{"formula": "MoSi2-type PdZr2", "xc": "EAM (force field)", "remark": "without LO-TO splitting", "maximum zone-center phonon frequency (no LO-TO splitting) [cm-1]": 182}
{"formula": "trigonal rubidium cadmium gallium bromide (RbCdGaBr6)", "sg": "#149", "xc": "r2SCAN", "formation enthalpy [eV per atom]": -1.30}
{"formula": "tetragonal NiCuGa2 intermetallic", "sg": "#119", "xc": "PBEsol", "calculated band gap [eV]": 0.00}
{"formula": "BaCoIn3", "sg": "Pm-3m", "xc": "AM05", "average volume per atom [Å^3/atom]": 24.8}
{"formula": "orthorhombic calcium zinc vanadium oxide (CaZnVO4)", "sg": "#74", "xc": "AM05", "electronic density of states near the Fermi level (within about 0.4 eV) [states/eV per atom]": 0.305, "spin polarization around the Fermi energy [%]": 82.97, "maximum local spin moment [μ_B]": 0.903}
{"formula": "trigonal beryllium mercury zinc sulfide (BeHgZnS3)", "sg": "#156", "xc": "PBEsol", "calculated band gap [eV]": 0.91}
{"formula": "ScGe2NbO8", "sg": "I-4", "xc": "r2SCAN", "remark": "without LO-TO splitting", "maximum zone-center phonon frequency (no LO-TO splitting) [cm-1]": 806}
{"formula": "rhombohedral potassium nitrate (KNO3)", "sg": "#160", "xc": "GW (G0W0@PBEsol)", "calculated smallest direct gap [eV]": 7.051}
{"formula": "Rb2CaMgBi2", "sg": "P-4m2", "xc": "PBEsol", "calculated band gap [eV]": 0.59}
{"formula": "B4P2AsSb", "sg": "R3m", "xc": "PBEsol", "remark": "without LO-TO splitting", "maximum zone-center phonon frequency (no LO-TO splitting) [cm-1]": 796}
{"formula": "LaVO4", "sg": "I41/a", "xc": "GW (G0W0@r2SCAN)", "calculated band gap [eV]": 5.07, "expt.": "LaVO4 (monoclinic monazite, P21/c): band gap 3.4 eV (powder, 300 K, diffuse reflectance)"}
{"formula": "tetragonal strontium cadmium silicide (SrCdSi)", "sg": "#119", "case": "on the lattice of SrAgSi", "xc": "HSE12s", "calculated band gap [eV]": 0.00}
{"formula": "tetragonal Sr3BN3", "sg": "#123", "case": "on the lattice of Ca3BN3", "xc": "HSE06", "calculated band gap [eV]": 1.38}
{"formula": "Ag2In2SSe3", "sg": "C2", "xc": "HISS", "Debye temperature from elastic wave velocities [K]": 194.3}
{"formula": "tetragonal RuPt2Al3 intermetallic", "sg": "#123", "xc": "PBEsol+DMFT", "maximum PM-phase persistent d-shell moment [μ_B]": 0.047, "max. instantaneous d moment [μ_B]": 1.352, "mass enhancement m*/m": 1.027}
{"formula": "monoclinic ZrSrP2O8", "sg": "#12", "xc": "r2SCAN+D3(BJ)-ATM", "average volume per atom [Å^3/atom]": 13.8}
{"formula": "triclinic HgMgGe2As3P", "sg": "#1", "xc": "r2SCAN", "calculated band gap [eV]": 0.58}
{"formula": "tetragonal barium ruthenium phosphide (BaRuP)", "sg": "#129", "xc": "AM05", "average volume per atom [Å^3/atom]": 25.4}
{"formula": "rhombohedral NaKSe6At2", "sg": "#146", "xc": "LDA", "remark": "doubtful", "directionally averaged hole effective mass (harmonic mean) [mₑ]": 0.859}
{"formula": "orthorhombic sulfur (S)", "sg": "#20", "case": "+0.75% biaxial strain in the (001) plane", "xc": "HSE06+D3", "calculated smallest direct gap [eV]": 2.983, "strain energy per atom [meV/atom]": 0.015, "mean in-plane stress σ∥ (positive = tensile) [GPa]": 0.081}
{"formula": "orthorhombic ZnCd2SeTe2", "sg": "#44", "xc": "r2SCAN", "directionally averaged hole effective mass (harmonic mean) [mₑ]": 0.222}
{"formula": "tetragonal Ti2N2S", "sg": "#139", "xc": "WC", "formation enthalpy [eV per atom]": -1.58}
{"formula": "CrPd4", "sg": "I4/m", "xc": "MACE-MPA-0 (machine-learned potential)", "remark": "not the ground state", "lowest ω_opt(Γ) (< 0 if imaginary) [cm-1]": 107.8}
{"formula": "orthorhombic hafnium aluminum silicide (Hf2AlSi2)", "sg": "#71", "xc": "r2SCAN", "unit-cell edge length a [Å]": 3.842, "b-axis lattice constant [Å]": 5.567, "lattice parameter c [Å]": 7.755, "theoretical density [g/cm3]": 8.812, "average nearest-neighbour interatomic distance [Å]": 2.554}
{"formula": "orthorhombic Al5P4Sb", "sg": "#44", "case": "on the lattice of Ga5P4Sb", "xc": "r2SCAN", "calculated band gap [eV]": 0.80}
{"formula": "tetragonal Zr2PdAu3 intermetallic", "sg": "#99", "xc": "MACE-MPA-0 (machine-learned potential)", "lowest ω_opt(Γ) (< 0 if imaginary) [cm-1]": 69.48}
{"formula": "cubic CdBa2SeO6", "sg": "#225", "xc": "PBEsol", "Voigt–Reuss–Hill shear modulus [GPa]": 62.78, "polycrystalline Young's modulus (Hill) [GPa]": 161.8, "elastic stiffness constant C11 [GPa]": 215.1, "elastic stiffness constant C12 [GPa]": 83.86, "elastic stiffness constant C44 [GPa]": 60.97, "νH": 0.289}
{"formula": "tetragonal Li4Cs2Br5Cl", "sg": "#121", "xc": "PBEsol", "me* [mₑ]": 0.36}
{"formula": "rhombohedral strontium hafnium phosphide (SrHfP2)", "sg": "#166", "xc": "PET-MAD-S 1.6 (machine-learned potential)", "elastic stiffness constant C44 [GPa]": 73.60, "νH": 0.206, "longitudinal sound speed in the polycrystalline material [km s⁻¹]": 5.244, "transverse wave speed cT in a polycrystalline solid [km s⁻¹]": 3.192, "Debye temperature from elastic wave velocities [K]": 371.1}
{"formula": "InNi2Si2", "sg": "I4/mmm", "xc": "r2SCAN", "formation enthalpy [eV per atom]": -0.13}
{"formula": "β-silicon nitride", "case": "+2.25% shear strain between [0001] and [11-20]", "xc": "r2SCAN", "remark": "without LO-TO splitting", "maximum zone-center phonon frequency (no LO-TO splitting) [cm-1]": 1069, "expt.": "unstrained Si3N4 (beta, P63/m): highest zone-centre phonon 1045 cm⁻¹ (ceramic, 300 K, micro-Raman)"}
{"formula": "rhombohedral Ba4N2HCl", "sg": "#166", "xc": "vdW-DF3-opt2", "average volume per atom [Å^3/atom]": 25.5}